DFT results

Task: estimate the PET-MAD-S 1.6 (machine-learned potential) result for WMgCa2N4 (Pmn2_1).
Answer: mean atomic volume 15.4 Å3/atom

Task: estimate the DFT (PBEsol) result for Ru2SrO6 (P-31m).
Answer: mean atomic volume 13.5 Å3/atom

Q: What does BEEF-vdW give for La4Po3Te (Pm-3m)?
A: The mean atomic volume is 36.7 Å3/atom.

Q: What does HSE06 hybrid DFT give for UCdO4 (Cmmm)?
A: The mean atomic volume is 14.2 Å3/atom.
Experimentally, it has a volume of 14.09 Å³/atom (diffraction).

Q: What does DFT (PBEsol) give for V3Se2S2 (Cm)?
A: The mean atomic volume is 15.8 Å3/atom.

Q: What does BEEF-vdW give for Zn4Rh6SrBa (P6/mmm)?
A: The mean atomic volume is 18.7 Å3/atom.

Q: What does PET-OMAD-S (machine-learned potential) give for Sn4S5 (I4/m)?
A: The mean atomic volume is 23.7 Å3/atom.

Task: estimate the r2SCAN meta-GGA result for ZrPt4Hg4 (I4/mmm).
Answer: mean atomic volume 18.3 Å3/atom